First-principles data

* matlockite-type BaFBr (P4/nmm), uniaxial [110] strain of -1.2%: PBEsol calculated bandgap 4.61 eV; vs measured: unstrained BaFBr (P4/nmm): band gap = 8.3 eV (excitation spectrum threshold)
* CdZnSSe (R3m): HSE06@PBE calculated bandgap 2.14 eV; vs measured: Cd0.5Zn0.5S0.5Se0.5 (wurtzite, P63mc): band gap = 2.45 eV (film, 300 K, optical transmission)
* monoclinic Li₂MnO₃, (001)-plane biaxial strain: -3%: vdW-DF calculated bandgap 1.91 eV; vs measured: unstrained Li2MnO3 (C2/m): band gap = 2.17 eV (powder, diffuse reflectance)
* In2Al3NP4 (Cm): SCAN calculated bandgap 1.04 eV
* 3C-SiC (F-43m), -3% biaxial strain in the (001) plane: PBE0@PBE calculated bandgap 2.59 eV; vs measured: unstrained SiC (F-43m): band gap = 2.3 eV
* MnS (P6₃/mmc), at the lattice parameters of MnSe: PBE calculated bandgap 0.38 eV
* Ca₂RuO₄ (Cmce), (001)-plane biaxial strain: +1%: PBEsol calculated bandgap 0.00 eV
* InAl₂P₃ (P3m1), uniaxial [11̄00] strain of +1%: GW (G0W0 from PBE) calculated bandgap 1.85 eV
* cubic MoC (Fm-3m): LDA calculated bandgap 0.00 eV; vs measured: band gap = 0 eV (NaCl type, a metal, no gap)
* CoCu (Pmm2), (001)-plane biaxial strain: +0.75%: PBEsol calculated bandgap 0.00 eV
* CdZrO₃ (R3c): PBEsol calculated bandgap 2.57 eV
* ordered Hf₀.₅Zr₀.₅O₂ (P4̄m2), uniaxial [001] strain of +2.4%: HSE06@PBE calculated bandgap 6.38 eV